magnesium zinc oxide (MgZn3O4) (No. 156) was studied in HSE06, where its calculated largest energy gap near the Fermi level equals 2.755 eV and its calculated HOMO-LUMO energy gap ΔEHL equals 2.755 eV. When MgZn3O4 (alloy, P63mc) is measured, the band gap is 3.83 eV (film, optical absorption).

Within PBE+D3(BJ), Be2SiGeAs4 (No. 82) is found to have a calculated largest energy gap near the Fermi level of 0.610 eV and a calculated HOMO-LUMO energy gap ΔEHL of 0.610 eV.

Within optB88-vdW, the point defect Vac_Nb[0] in yttrium niobium oxide (YNbO4) (No. 13) (supercell of 24 atoms) is found to have a calculated largest energy gap near the Fermi level of 2.129 eV and a calculated HOMO-LUMO energy gap ΔEHL of 0.000 eV. In the lab, undoped YNbO4 (C2/c) shows a band gap of 4.4 eV (transmittance).

Within TPSS, the point defect Mg_Zn[0] in magnesium zinc oxide (MgZnO2) (No. 166) (supercell of 32 atoms) is found to have a calculated largest energy gap near the Fermi level of 2.283 eV and a calculated HOMO-LUMO energy gap ΔEHL of 2.283 eV. Experiment gives Mg0.5Zn0.5O (alloy) a band gap of 4.5 eV (film).

The point defect Sb_Mo in WMoS2Se2 (No. 187) (site fraction 1/4) was studied in PBE+D3(BJ), where its calculated largest energy gap near the Fermi level equals 0.266 eV and its calculated HOMO-LUMO energy gap ΔEHL equals 0.000 eV. In the lab, WMoS2Se2 (alloy, P63/mmc) shows an optical gap of 1.74 eV (nanostructure, UV-Vis absorbance).

Within GFN1-xTB (tight binding), 2H-MoS2 (at a (0001) biaxial strain of +3.6%) is found to have a calculated largest energy gap near the Fermi level of 1.202 eV and a calculated HOMO-LUMO energy gap ΔEHL of 1.202 eV.

The point defect Vac_O[0] (site 3 of 4) in Sn2GeSiO8 (No. 35) (supercell of 24 atoms) was studied in LDA, where its calculated largest energy gap near the Fermi level equals 1.164 eV and its calculated HOMO-LUMO energy gap ΔEHL equals 1.164 eV.

Within PBEsol, willemite-II Si3N4 (No. 220) is found to have a calculated largest energy gap near the Fermi level of 3.948 eV and a calculated HOMO-LUMO energy gap ΔEHL of 3.948 eV. Experiment gives Si3N4 (amorphous) a band gap of 5.0 eV (stoichiometric).

The point defect N_O (site 5 of 5) in magnesium zinc oxide (MgZn4O5) (No. 8) (dopant: N, 20%) was studied in WC, where its calculated largest energy gap near the Fermi level equals 0.909 eV and its calculated HOMO-LUMO energy gap ΔEHL equals 0.000 eV. Experimentally, Mg0.2Zn0.8O (wurtzite, P63mc) has a band gap of 3.58 eV (film, 300 K, UV-Vis transmittance and reflectance).

Within r2SCAN+rVV10, ceria (CeO2) (Fm-3m) is found to have a calculated largest energy gap near the Fermi level of 2.184 eV and a calculated HOMO-LUMO energy gap ΔEHL of 2.184 eV. As measured, it has a band gap of 3.25 eV (fluorite, powder, diffuse reflectance).

alpha-cristobalite-like CO2 was studied in HSE03, where its calculated largest energy gap near the Fermi level equals 8.580 eV and its calculated HOMO-LUMO energy gap ΔEHL equals 8.580 eV.

Within HSE06@PBE, the point defect O_F in PdF2-type MgF2 (site fraction 1/16) (remark: doubtful) is found to have a calculated largest energy gap near the Fermi level of 4.320 eV. In experiments on undoped MgF2 (P42/mnm), the band gap is 12.0 eV.

Within WC, Pb8S7Se (No. 10) is found to have a calculated largest energy gap near the Fermi level of 0.288 eV and a calculated HOMO-LUMO energy gap ΔEHL of 0.288 eV.

In substituting for Si (site 5 of 5) in SnSi5C6 (P3m1) (1 in 15) was studied in PBE, where its calculated largest energy gap near the Fermi level equals 1.317 eV and its calculated HOMO-LUMO energy gap ΔEHL equals 0.000 eV.

GeSi3O8 (No. 65) was studied in PBEsol, where its calculated largest energy gap near the Fermi level equals 3.705 eV and its calculated HOMO-LUMO energy gap ΔEHL equals 3.705 eV.

Within PBE0+D3(BJ), orthorhombic La2Ti2O7 (No. 36) is found to have a calculated largest energy gap near the Fermi level of 5.372 eV and a calculated HOMO-LUMO energy gap ΔEHL of 5.372 eV. In experiments on La2Ti2O7 (monoclinic perovskite, P21), the band gap is 3.8 eV.

The point defect W_Mo (site 1 of 4) in Mo4S3Se5 (No. 156) (site fraction 1/12) was studied in HSE06@PBE, where its calculated largest energy gap near the Fermi level equals 0.729 eV and its calculated HOMO-LUMO energy gap ΔEHL equals 0.729 eV.

Within HSE06@PBE, novgorodovaite (CaCH2O3Cl) is found to have a calculated largest energy gap near the Fermi level of 5.294 eV and a calculated HOMO-LUMO energy gap ΔEHL of 5.294 eV.

magnesium zinc oxide (Mg3ZnO4) (No. 65) was studied in HSE06@PBE, where its calculated largest energy gap near the Fermi level equals 5.003 eV and its calculated HOMO-LUMO energy gap ΔEHL equals 5.003 eV.

A sheet of GeSb2S4 was studied in PBE0@PBE, where its calculated largest energy gap near the Fermi level equals 1.190 eV and its calculated HOMO-LUMO energy gap ΔEHL equals 1.190 eV.

The point defect As_S in Ga4Se3S (No. 156) (site fraction 1/4) was studied in PBE+D3(BJ) (remark: doubtful: the moment doesn't fit the electron count, so bands are partly filled on this k-mesh), where its calculated largest energy gap near the Fermi level equals 0.537 eV and its calculated HOMO-LUMO energy gap ΔEHL equals 0.000 eV.

Within r2SCAN+D4, the point defect Vac_Lu[0] (6-fold site) in gallium lutetium oxide (GaLuO3) (No. 8) (supercell of 30 atoms) is found to have a calculated largest energy gap near the Fermi level of 2.772 eV and a calculated HOMO-LUMO energy gap ΔEHL of 0.000 eV.

Hf3TiO8 (I-42m) was studied in optB88-vdW, where its calculated largest energy gap near the Fermi level equals 3.321 eV and its calculated HOMO-LUMO energy gap ΔEHL equals 3.321 eV.

In substituting for Sn in dolomite-type SrB2SnO6 (R-3) (1 in 4) was studied in vdW-DF-cx, where its calculated largest energy gap near the Fermi level equals 3.799 eV and its calculated HOMO-LUMO energy gap ΔEHL equals 0.000 eV.